## rhombohedral Li₂TaSbO₆ (R3)
DFT-LDA results
mean atomic volume: 10 Å³/atom

## CsCl-type SrCd
CHGNet 0.3.0 (machine-learned potential) results
mean atomic volume: 34 Å³/atom
measured: volume = 32.07 Å³/atom (diffraction)

## cubic potassium telluride (K₂Te) (Fm3̄m), at a pressure of 3 GPa
PET-OMAD-S (machine-learned potential) results
mean atomic volume: 38 Å³/atom
measured: K2Te (Fm-3m) at ambient pressure: volume = 46.50 Å³/atom (diffraction)

## tetragonal KLaMg₂O₄ (P4/mmm)
GGA-PBEsol results
mean atomic volume: 14 Å³/atom

## monoclinic TaNbAl₆ (C2/m), at a pressure of 4 GPa
MACE-MPA-0 (machine-learned potential) results
mean atomic volume: 15 Å³/atom

## CrFeAs2 (P-3m1), +1.5% biaxial strain in the (0001) plane
MACE-MPA-0 (machine-learned potential) results
remark: doubtful: it relaxed to a cell whose proportions differ from the given one's by over 8%
mean atomic volume: 15 Å³/atom

## orthorhombic HZO (HfZrO₄) (Cmmm), at a pressure of 4 GPa
AM05 results
mean atomic volume: 12 Å³/atom

## orthorhombic Cd₃CoS₄ (Amm2)
PET-OMat-S (machine-learned potential) results
mean atomic volume: 24 Å³/atom